{"formula": "BN", "sg": "P-6m2", "case": "sheet, 2 layers", "experiment": "BN (cubic, F-43m): electron affinity = -0.3 eV", "xc": "rev-vdW-DF2", "remark": "doubtful", "electron affinity (EA) [eV]": 1.56}
{"formula": "α-O4Sr2V (001)", "case": "18.9 Å slab", "xc": "AM05", "net magnetization [μ_B/atom]": 0.11}
{"formula": "Ge3Si5W4", "sg": "Amm2", "case": "neutral V_W defect (next to 6 Ge and 4 Si), 24-atom supercell, referenced to the pure elements", "xc": "rev-vdW-DF2", "formation energy [eV]": 2.19}
{"formula": "α-SnSe", "sg": "Pnma", "case": "sheet, 3 layers", "experiment": "SnSe (orthorhombic (GeS-type, Pnma)): electron affinity = 4.03 eV ((100) face, photoemission plus optical absorption)", "xc": "DFT-LDA", "electron affinity (EA) [eV]": 3.90}
{"formula": "AsGa6In2P6Sb", "sg": "P1", "xc": "MACE-MPA-0 (machine-learned potential)", "average volume per atom [A^3/atom]": 23.6}
{"formula": "AsB6N3P2", "sg": "P31m", "xc": "AM05", "remark": "doubtful: it includes the strain energy of another functional's geometry", "enthalpy of formation [eV atom⁻¹]": -0.15}
{"formula": "4H-germanium", "xc": "LAK", "calculated energy band gap [eV]": 0.35}
{"formula": "Au2Bi", "sg": "Fd-3m", "case": "Cd_Au defect, x_Cd = 25%", "xc": "GGA-PBEsol", "electronic density of states near the Fermi level (within about 0.4 eV) [states/eV per atom]": 0.326}
{"formula": "wurtzite cadmium selenide (10-10)", "case": "3.7 Å slab", "experiment": "bulk CdSe (P63mc): band gap = 1.7 eV (bulk)", "xc": "GGA-PBE", "calculated direct gap Eg,dir [eV]": 1.752}
{"formula": "Br3ClH8Li4O4", "sg": "Pm", "xc": "HSE06@PBE", "calculated energy band gap [eV]": 5.89}
{"formula": "GeO4Si", "sg": "P-421m", "case": "neutral V_Si defect, 24-atom supercell, referenced to the pure elements", "xc": "RPBE", "remark": "doubtful: it includes the strain energy of another functional's geometry", "formation energy [eV]": 13.16}
{"formula": "LiPt (11-20)", "sg": "P-6m2", "case": "4.1 Å slab", "xc": "GGA-PBEsol", "remark": "doubtful: it includes the strain energy of another functional's geometry", "surface energy σ [J m-2]": 1.76}